Simulation summary

## cristobalite-type BPO<sub>4</sub> (#82)
PET-OMAD-S (machine-learned potential) results
B<sub>0</sub>: 55 GPa
experiment: bulk modulus = 56 GPa (powder, high-pressure X-ray diffraction)

## LiGa3 (Pm-3m)
PBEsol results
B<sub>0</sub>: 56 GPa

## Fe<sub>3</sub>Co<sub>2</sub>Ni (#123)
MACE-MPA-0 (machine-learned potential) results
B<sub>0</sub>: 191 GPa

## zinc-blende BP (F-43m)
r2SCAN results
B<sub>0</sub>: 170 GPa
experiment: bulk modulus = 174 GPa (zinc blende, powder, 300 K, XRD in diamond anvil cell)

## Ta2SiN (P4/mmm)
PET-OMat-S (machine-learned potential) results
B<sub>0</sub>: 236 GPa

## TiMoNb<sub>2</sub>Co<sub>8</sub> (#156)
SevenNet-0 (machine-learned potential) results
B<sub>0</sub>: 210 GPa

## SrAl2SnO6 (P4/mmm)
rigid-ion Morse (force field) results
B<sub>0</sub>: 196 GPa

## HfMoCo4 (F-43m)
SevenNet-l3i5 (machine-learned potential) results
B<sub>0</sub>: 231 GPa